barium manganite (space group No. 186), structure optimized with r2SCAN+U by r2SCAN+U with independent particles and r2SCAN+U's gap -> electronic contribution to the dielectric constant 5.31
indium(I) bromide (space group No. 63) by HSE06+D3 -> electronic contribution to the dielectric constant 7.31 [measured: electronic permittivity = 6.5]
BGO (bismuth germanate), r²SCAN-relaxed geometry by r2SCAN with independent particles and HSE06's gap -> electronic contribution to the dielectric constant 4.05 [measured: electronic permittivity = 4.33 (at room temperature, by infrared reflectivity, on a single crystal)]
cubic boron nitride by HSEsol -> electronic contribution to the dielectric constant 4.40 [measured: electronic permittivity = 4.5]
rutile manganese(II) fluoride (space group No. 136) by revPBE -> electronic contribution to the dielectric constant 2.71 [measured: electronic permittivity = 2.25 (rutile, single crystal, along c, infrared reflectivity)]
B4C (space group Cm) by PBE+D3 -> electronic contribution to the dielectric constant 7.03
perovskite rubidium cobalt fluoride, structure optimized with r2SCAN+U by r2SCAN+U with independent particles and G0W0's gap -> electronic contribution to the dielectric constant 2.31 [measured: electronic permittivity = 2.18 (infrared reflectivity fit)]
potassium periodate (space group No. 88), geometry from r2SCAN plus rVV10 nonlocal correlation by DFT (r2SCAN) -> electronic contribution to the dielectric constant 2.72